compound, symmetry, functional, shear elastic modulus [GPa], E [GPa], lateral contraction ratio ν, theoretical density [g/cc], inverse volume compressibility [GPa], universal anisotropy index A^U, experimental value
HfZr₂Ga₂, "P4/mbm, #127", r²SCAN, 74.1, 185, 0.25, 8.44, 121, 0.81, -
Zr₆SnTe, "Pm3̄, #200", r²SCAN, 36.6, 98.6, 0.35, 7.44, 107, 2.2, -
Y₄BiSe₃, "Cmmm, #65", r2SCAN+rVV10, 41.8, 107, 0.27, 6.53, 78.4, 2.1, -
CoTeSe, P3m1, r2SCAN+rVV10, 24.5, 64.5, 0.32, 7.33, 50.5, 2.0, -
ordered Ba₀.₅Ca₀.₅F₂, "I4₁/amd, #141", r²SCAN, 28.6, 75.7, 0.33, 4.26, 71.9, 0.20, -
SrCa2N2, P-3m1, r²SCAN, 32.3, 84.0, 0.30, 3.52, 67.9, 3.3, -
ZrS₂, "R3̄m, #166", r2SCAN+rVV10, 19.4, 49.4, 0.27, 3.67, 27.2, 13, "ZrS2 (C6 (CdI2 type), P-3m1): density 3.87 g/cm³ (298 K); ZrS2 (P-3m1): bulk modulus 32.7 GPa (powder, synchrotron XRD without pressure medium)"
Ba₃CuPtO₆, "C2/c, #15", r²SCAN, 43.9, 115, 0.31, 7.37, 98.6, 0.37, -